Calculations on chlorine on the oxygen site (Cl_O) (4-fold site) in hexagonal RbScSe2O6 [P63mc] (1 out of 24) with r2SCAN+rVV10 yield a calculated largest energy gap near the Fermi level of 1.863 eV and a calculated energy gap between occupied and unoccupied states of 0.781 eV. When undoped RbScSe2O6 (P63mc) is measured, the optical gap is 4.9 eV (298 K, UV-vis diffuse reflectance).
With r2SCAN meta-GGA, we obtain for a neutral silicon self-interstitial (Si_i) in rhombohedral Ge5Si [R32] (simulation box of 48 atoms) (remark: doubtful: the result may have an error that comes from the set-up or the analysis) a maximum displacement of a host atom from its unrelaxed position of 2.430 Å.
Calculations on the (110) surface of Hf2Pd3Ag [P4mm] (9.7 Å film) with DFT (PBEsol) yield an E_surf of 1.72 J/m².
With r2SCAN+D3(BJ), we obtain for trigonal As2PS6 [P-31m] a D_calc of 3.423 g/cm3, a mean nearest-neighbour distance of 2.300 Å, a unit-cell parameter a of 5.916 Å, a lattice parameter c of 5.972 Å, an avg. distance from As to its 6 NNs of 2.499 Å and an avg. distance from P to its 6 NNs of 2.243 Å.
Calculations on the (010) surface plane of monoclinic CoCu5Al4 intermetallic [C2/m] (5.9 Å thick) with r2SCAN meta-GGA yield a magnetization M of 0.14 Bohr magnetons per atom.
Calculations on the (010) surface plane of monoclinic PtNi2Cu3 intermetallic [Cm] (6.5 Å thick) with r2SCAN meta-GGA (remark: doubtful) yield an E_surf of 2.00 J/m².
With HSE06 hybrid DFT, we obtain for a 2D slab of orthorhombic MoO2Cl2 [Pmc21] (1-layer) a calculated band gap E_g of 3.33 eV.
Calculations on the monoclinic Pb3SSeTe (100) surface [C2/m] (13.0 Å thick) with HSE06 hybrid DFT yield a calculated band gap E_g of 1.15 eV.
With r2SCAN meta-GGA, we obtain for the (10-10) surface plane of hexagonal Y3CuAl3Si2 (yttrium copper aluminum silicide) [P-62m] (5.9 Å thick) a calculated band gap E_g of 0.00 eV.
With HSE06 hybrid DFT, we obtain for V substituting for Ta in TiTaMo2 [P4/mmm] (1 in 8) a substitutional energy of 0.15 eV.
With optB86b-vdW, we obtain for the (100) surface of GeO2 [Pnma] (9.7 Å film) an ionization potential (IP) of 7.09 eV.
Calculations on a neutral arsenic-site vacancy (V_As) (site 2 of 2) in monoclinic In5As3S3 [Pm] (supercell size: 33 atoms, reference: pure elements) with DFT (PBEsol) yield an energy of formation of 2.24 eV.
With r2SCAN meta-GGA, we obtain for a (100) slab of Y4ScSb5 (yttrium scandium antimonide) (~14 Å slab cut parallel to {310} of the cubic parent structure, with La occupying the outermost Y sites) a calculated band gap E_g of 0.00 eV.
Calculations on the hexagonal HNiOCl (11-20) surface [P63mc] (8.3 Å thick) with r2SCAN meta-GGA yield a magnetization M of 0.50 Bohr magnetons per atom.
With PET-OMat-S (machine-learned potential), we obtain for a neutral zirconium-site vacancy (V_Zr) in hexagonal Hf3Zr3GaBi2 intermetallic [P-62m] (supercell size: 27 atoms, reference: pure elements) an energy of formation of 2.27 eV.
Calculations on monoclinic CoNiCu4 intermetallic [Cm] with MACE-MPA-0 (machine-learned potential) yield a min. optical phonon freq. at Γ (imag. as negative) of 105.5 cm^-1.